Simulation summary

| crystal | space group | system | functional | remark | mean atomic volume [A^3/atom] | expt. |
|---|---|---|---|---|---|---|
| demicheleite-(Cl) (bismuth thiochloride) | - | +3% (001) biaxial strain | LDA | - | 24 | unstrained BiSCl (Pnma): volume 25.33 Å³/atom (diffraction) |
| MgCd3O4 | P3m1 | -1% uniaxial strain along [0001] | PET-OMAD-S (machine-learned potential) | - | 15 | - |
| Li2CaSnO4 | P-3m1 | - | PBE+D3(BJ) | - | 13 | - |
| HfSn3S8 | #166 | - | r2SCAN | - | 24 | - |
| ordered Mg0.25Zn0.75O | #38 | -1.2% (010) biaxial strain | PBE+D3(BJ) | - | 12 | - |
| Nb7Mn6B2C6 | #175 | - | PBE | - | 12 | - |
| nickelous oxide (NiO) | #136 | - | CHGNet 0.3.0 (machine-learned potential) | doubtful: it relaxed to a cell whose proportions differ from the given one's by over 8% | 13 | NiO (Fm-3m): volume 9.08 Å³/atom (diffraction) |
| Ta3Mo2VC6 | Pm | - | PBE | - | 11 | - |
| Co2ZrSi2 | #139 | uniaxial [001] strain of +1.5% | PBE | - | 14 | - |
| aluminum monophosphide (AlP) | #166 | - | PBE | - | 21 | - |
| rocksalt zinc monosulfide | - | - | MACE-MPA-0 (machine-learned potential) | - | 17 | ZnS (P63mc): volume 19.81 Å³/atom (diffraction) |
| Ti2Mo2SeTe7 | P3m1 | -1.6% biaxial strain in the (0001) plane | rev-vdW-DF2 | - | 25 | - |
| La2Nb2O9 | #12 | - | PBE | - | 15 | - |
| HfZrNb2N4 | #25 | - | r2SCAN | - | 11 | - |
| GaB5As6 | #25 | - | MACE-MPA-0 (machine-learned potential) | - | 15 | - |
| Cu7MnAs4 | #111 | under an applied pressure of 1 GPa | PBE | - | 16 | - |
| zincblende mercury(II) selenide | - | - | r²SCAN+SOC | - | 29 | volume 27.98 Å³/atom (diffraction) |
| SnSi11 | #21 | +0.8% (001) biaxial strain | PBEsol | - | 16 | - |
| W3MoGe3Si5 | #99 | -1.2% (001) biaxial strain | PET-OMAD-S (machine-learned potential) | - | 14 | - |
| Nb6CP5 | P2/m | at 9 GPa | CHGNet 0.3.0 (machine-learned potential) | - | 15 | - |
| ordered InP0.5As0.5 | #115 | -1.5% (001) biaxial strain | GFN1-xTB (tight binding) | - | 27 | - |
| Sr2HfNbO6 | #47 | - | PBEsol | - | 13 | - |
| B2 MgAg | Pm-3m | at 8 GPa | PBEsol | - | 16 | MgAg (Pm-3m) at ambient pressure: volume 18.16 Å³/atom (diffraction) |
| Au2GaAlS4 | #82 | under an applied pressure of 3 GPa | PET-MAD-S 1.6+D3(BJ) (machine-learned potential) | - | 20 | - |
| dineodymium triselenide (Nd2Se3) | #164 | - | PBEsol | - | 27 | - |
| GaAl2As3 | #63 | - | PET-MAD-S 1.6 (machine-learned potential) | - | 22 | - |
| Au2O3 | Fdd2 | - | RPBE | - | 15 | volume 12.95 Å³/atom (diffraction) |
| VReIrPt | #25 | -3% (001) biaxial strain | PET-MAD-S 1.6 (machine-learned potential) | - | 14 | - |
| TaNbS5 | #107 | - | PBEsol | - | 34 | - |
| SnGe2Si5 | P3m1 | +1.6% biaxial strain in the (0001) plane | PET-OMat-S (machine-learned potential) | - | 23 | - |
| AlCu | #129 | - | EAM (force field) | doubtful: it relaxed to a cell whose proportions differ from the given one's by over 8% | 14 | AlCu (C2/m): volume 14.03 Å³/atom (diffraction) |
| HfTiGeSi3 | #5 | - | rev-vdW-DF2 | - | 16 | - |